LuGaAl2O6 (P4/mmm) was studied in TM, where its volume per atom equals 10 Å³/atom.
Within HSE06, Zn$_3$STe$_2$ (C222) is found to have a calculated minimum vertical band gap of 1.248 eV.
Hf$_5$TaAlC$_3$ (P3m1) was studied in PBEsol, where its heat of formation equals -0.5 eV/atom.
Within GFN1-xTB (tight binding), Rh (Fm-3m) (-2% biaxial strain in the (110) plane) is found to have a strain-induced change in total energy of 10.81 meV per atom and a mean biaxial stress (tension positive) of -6.173 GPa.
Co$_2$Ga$_2$Se$_5$ (P$\bar{3}$m1) (on the lattice of Mn2Ga2Se5) was studied in rVV10, where its net spin moment equals 0.2 μB per atom.
La$_4$Ir$_3$Zn (Pmm2) (+1.5% uniaxial strain along [100]) was studied in SG4, where its volume per atom equals 24 Å³/atom.
2H-TaS$_2$ was studied in r2SCAN+rVV10 (remark: doubtful: it includes the strain energy of another functional's geometry), where its heat of formation equals -1.3 eV/atom. Measurements on it find a formation enthalpy of -354 kJ/mol (powder, Kubaschewski's thermochemical tables).
Within rMS-RPBEl, In2SnGeGa2Se6 (Amm2) (remark: doubtful: it includes the strain energy of another functional's geometry) is found to have a heat of formation of -0.2 eV/atom.